Simulation summary

According to SevenNet-l3i5 (machine-learned potential), 15R-SiC in R3m has a lowest optical phonon at the zone centre (negative if imaginary) of 141.6 cm⁻¹.

According to r2SCAN+D3(BJ), 2H-tungsten disulphide (uniaxial strain ∥ [1-100]: -3%) has a lowest optical phonon at the zone centre (negative if imaginary) of 25.54 cm⁻¹, a mean lattice thermal conductivity at 300 K of 134.2 W/(m K), a lattice thermal conductivity across the c axis at 300 K of 199.7 W/(m K), a lattice thermal conductivity along the c axis at 300 K of 3.206 W/(m K) and a mean lattice thermal conductivity at 300 K with a single isotope of each element of 180.1 W/(m K). Measurements on unstrained WS2 (P63/mmc) find a thermal conductivity of 53 W/(m K) (bilayer), a thermal conductivity of 124 W/(m K) (in the basal plane, 295 K) and a thermal conductivity of 2.9 W/(m K) (along c, 295 K, frequency-domain thermoreflectance).

At the PET-OMat-S (machine-learned potential) level, Cs2TiF4Cl2 in C2/m (at 1 GPa) shows a lowest optical phonon at the zone centre (negative if imaginary) of 11.53 cm⁻¹.

According to LDA, BaSrZrPdO6 in F-43m has a volume of 12.8 Å³ per atom.

According to PBEsol+D3(BJ), BaHOBr in P6_3mc has a mean electronic relative permittivity of 3.038, a long-wavelength refractive index (mean over directions) of 1.743 and a birefringence (extraordinary less ordinary index) of 0.000.

At the TM level, ZnCo2Nb in Fm-3m shows an energy of formation of -0.21 eV per atom.

According to HSE12, hexagonal diamond elemental silicon (uniaxial strain ∥ [0001]: -0.5%) has a lowest optical phonon at the zone centre (negative if imaginary) of 109.9 cm⁻¹.

According to HSE06, Y4Te3S4 in C2/m (+2.4% shear deformation between [100] and [010]) has a theoretical smallest direct gap of 2.189 eV.